Calculated properties

Cs2PbSnICl5 (Pmmm, No. 47)
functional: HSE06 hybrid DFT
computed lowest direct bandgap: 1.946 eV

Pb2HfTiO6 (P4/mmm, No. 123)
functional: rSCAN
remark: doubtful: it includes the strain energy of another functional's geometry
ΔH_f: -2.69 eV atom⁻¹

WVSi2 (Pmm2, No. 25)
functional: GGA-PBE
mean atomic volume: 14.1 Å^3/atom

rock-salt silver monochloride
functional: GGA-PBEsol
electron effective mass: 0.25 m₀
measured: electron mass 0.41 m_e (polaron)

Hf3Ti3N4 (R32), at 16 GPa
functional: PET-OMat-S (machine-learned potential)
mean atomic volume: 11.9 Å^3/atom

PbRuO4 (P-421m, No. 113), -3% biaxial strain in the (100) plane
functional: GGA-PBEsol
E_strained − E_unstrained: 11.51 meV atom⁻¹
⟨σ_∥⟩ (tension positive): -5.152 GPa

CdZn2In2O6 (R3m, No. 160)
functional: GGA-PBE
computed lowest direct bandgap: 0.335 eV

indium orthoniobate (P-4m2, No. 115)
functional: GGA-PBEsol
mean atomic volume: 11.2 Å^3/atom
measured: InNbO4 (P2/c): volume 11.96 Å³/atom (diffraction)

LaCd2 (P6/mmm)
functional: DFT-LDA
mean atomic volume: 24.4 Å^3/atom

SrMgTi2O6 (P4mm, No. 99)
functional: GGA-PBEsol
computed lowest direct bandgap: 2.291 eV

WC-type niobium(III) nitride, -1% biaxial strain in the (0001) plane
functional: LDA+SOC
mean density of states in a window of roughly ±0.2 eV centred on E_F: 0.116 states/eV per atom

In2AlAsSb2 (F222, No. 22), -3% biaxial strain in the (001) plane
functional: GGA-PBEsol
remark: doubtful
E_strained − E_unstrained: 16.71 meV atom⁻¹